DFT results

W2MoN3 (Amm2, no. 38) by DFT-PBEsol -> density of states within about 0.2 eV of the Fermi level 0.506 states/eV per atom
PtPdTe2S2 (Pm, no. 6), +1.6% equibiaxial strain in (001), other strain components zero by rev-vdW-DF2 -> density of states within about 0.2 eV of the Fermi level 0.365 states/eV per atom, energy relative to the unstrained cell 5.061 meV/atom, mean in-plane stress, positive in tension 2.410 GPa
CoFe (Pm-3m, no. 221) by SCAN -> density of states within about 0.2 eV of the Fermi level 0.389 states/eV per atom, spin polarisation near the Fermi level -26.64 %, largest spin moment on one atom 3.008 μB; vs measured: ordered moment = 2.9 μB (for Fe)
MgCu3O4 (P-43m, no. 215), under an applied pressure of 12 GPa by DFT-PBEsol -> density of states within about 0.2 eV of the Fermi level 1.057 states/eV per atom, largest spin moment on one atom 0.002 μB
ZrRu (Pm-3m, no. 221), same cell size and shape as TiRu by DFT-PBE -> density of states within about 0.2 eV of the Fermi level 0.295 states/eV per atom, mean Fermi velocity 7.746 10⁵ m/s, Drude plasma energy (mean over directions) 6.195 eV, resistivity times mean free path, ρλ (mean over directions) 11.30 10⁻¹⁶ Ω m²
ZrN (P63/mmc, no. 194) by DFT (LDA) -> density of states within about 0.2 eV of the Fermi level 0.271 states/eV per atom
FeCo2Pd (P4mm, no. 99), +1.2% biaxial strain parallel to (110) by DFT-PBEsol -> density of states within about 0.2 eV of the Fermi level 0.861 states/eV per atom, mean Fermi velocity 3.399 10⁵ m/s, spin polarisation near the Fermi level -61.05 %, largest spin moment on one atom 2.843 μB
hexagonal Fe3Sn, +1% biaxial strain parallel to (0001) by DFT-PBEsol -> density of states within about 0.2 eV of the Fermi level 0.632 states/eV per atom, spin polarisation near the Fermi level -0.27 %, largest spin moment on one atom 2.326 μB; vs measured: unstrained Fe3Sn (P63/mmc): ordered moment = 2.27 μB (single crystal, for Fe, 2 K, SQUID saturation magnetisation per Fe)
HfTaN2 (P-6m2, no. 187) by optB88-vdW -> density of states within about 0.2 eV of the Fermi level 0.326 states/eV per atom, mean Fermi velocity 4.832 10⁵ m/s
Bi (Im-3m, no. 229) by r2SCAN+D3(BJ) -> density of states within about 0.2 eV of the Fermi level 0.621 states/eV per atom, mean Fermi velocity 14.12 10⁵ m/s
TiTa2W2Cr (C2/m, no. 12), +3.6% strain applied along the [100] axis by DFT-PBE -> density of states within about 0.2 eV of the Fermi level 0.447 states/eV per atom
FeCdSb2S2 (Pm) by DFT (LDA) -> density of states within about 0.2 eV of the Fermi level 0.629 states/eV per atom
IrPt (Cmmm) by r2SCAN+rVV10 -> density of states within about 0.2 eV of the Fermi level 1.130 states/eV per atom, mean Fermi velocity 5.814 10⁵ m/s
CuSnO2 (P4mm, no. 99) by DFT (r2SCAN) -> density of states within about 0.2 eV of the Fermi level 0.370 states/eV per atom, mean Fermi velocity 3.777 10⁵ m/s
Ti3Al4 (C2/m, no. 12) by DFT (r2SCAN) -> density of states within about 0.2 eV of the Fermi level 0.647 states/eV per atom
CrIr3 (Pm-3m, no. 221) by DFT (LDA) -> density of states within about 0.2 eV of the Fermi level 0.710 states/eV per atom, mean Fermi velocity 5.566 10⁵ m/s, spin polarisation near the Fermi level 37.19 %, largest spin moment on one atom 1.349 μB
Ba2BiNbO6 (P4/mmm, no. 123), under an applied pressure of 6 GPa by DFT (LDA) -> density of states within about 0.2 eV of the Fermi level 0.136 states/eV per atom
GaSb, ultrathin sheet by DFT (LDA) (remark: doubtful) -> density of states within about 0.2 eV of the Fermi level 0.135 states/eV per atom
NaAuB2Te4 (I422, no. 97) by DFT-PBE -> density of states within about 0.2 eV of the Fermi level 0.236 states/eV per atom
MnCoAs (P4/nmm), +2% biaxial strain in the (001) plane by DFT-PBEsol (remark: doubtful) -> density of states within about 0.2 eV of the Fermi level 0.368 states/eV per atom, spin polarisation near the Fermi level -15.02 %
InSbPAs (Pmm2, no. 25) by DFT-PBE (remark: doubtful: it relaxed to a cell whose proportions differ from the given one's by over 8%) -> density of states within about 0.2 eV of the Fermi level 0.198 states/eV per atom, mean Fermi velocity 9.419 10⁵ m/s
NaSnP (P4/nmm, no. 129) by revPBE -> density of states within about 0.2 eV of the Fermi level 0.467 states/eV per atom
BaGe (Cmcm, no. 63), +1% strain applied along the [100] axis by PBE+D3(BJ) -> density of states within about 0.2 eV of the Fermi level 0.320 states/eV per atom, mean Fermi velocity 3.846 10⁵ m/s
WReSe4 (P-6m2, no. 187) by DFT (r2SCAN) -> density of states within about 0.2 eV of the Fermi level 0.612 states/eV per atom